Calculated properties

formula; symmetry; case; functional; remark; result; measured
LaAuSn; P6₃mc; -; TASK; -; calculated band gap 0.00 eV; -
CsNa₄H₅; C2/m; -; LDA; doubtful: it includes the strain energy of another functional's geometry; formation energy -0.24 eV/atom; -
Ta₉Sn₂Pb; C2/m; (100) plane strained biaxially by -3.6%; HSE06; -; lowest optical phonon at the zone centre (negative if imaginary) 59.48 cm⁻¹; -
Sc₃GaO; P6₃/mmc; -; MACE-MPA-0 (machine-learned potential); -; "elastic constant C44 21.16 GPa; Poisson's ratio (Hill average) 0.286; longitudinal speed of sound in a polycrystal 5.888 km/s; transverse speed of sound in a polycrystal 3.222 km/s; elastic Debye temperature 417.6 K"; -
RbNa₂YCl₆; R3; -; r²SCAN; -; volume 28.9 Å³/atom; -
chalcopyrite CuGaTe2; I-42d; -; PBEsol; -; "lowest optical phonon at the zone centre (negative if imaginary) 55.72 cm⁻¹; mean lattice thermal conductivity at 300 K 13.11 W/(m K); lattice thermal conductivity across the c axis at 300 K 12.96 W/(m K); lattice thermal conductivity along the c axis at 300 K 13.40 W/(m K); mean lattice thermal conductivity at 300 K with a single isotope of each element 13.41 W/(m K)"; thermal conductivity 8 W/(m K) (polycrystal, 295 K, laser flash with Dulong-Petit heat capacity), thermal conductivity 0.064 W/(cm K) (chalcopyrite), thermal conductivity 5.5 W/(m K) (polycrystal, 97% dense, 300 K, absolute steady-state method)
RbSi; P3m1; -; LDA; -; volume 34.4 Å³/atom; RbSi (P-43n): volume 34.66 Å³/atom (293 K, diffraction)
Pd₃NaAg₂O₆; P2/m; -; LDA; -; density of states within about 0.4 eV of the Fermi level 0.420 states/eV per atom; -
Ir3S8; R-3; -; optB88-vdW; -; volume 17.1 Å³/atom; -
B₅N₂P₂Sb; R3m; -; AM05; doubtful; density of states within about 0.2 eV of the Fermi level 0.139 states/eV per atom; -
Tl₂BaPtO₄; I4̄m2; -; r²SCAN; -; "density 9.439 g/cm³; mean distance to the nearest neighbour 2.252 Å; lattice constant a 6.400 Å; lattice constant c 6.916 Å; mean distance from the Tl site to its first shell of neighbours 2.773 Å"; -
2H-GaP; -; (112̄0) plane strained biaxially by +0.5%; MS-B86bl; -; calculated band gap 1.64 eV; GaP (P63mc): band gap 2.19 eV (nanostructure, film, 10 K, photoluminescence excitation)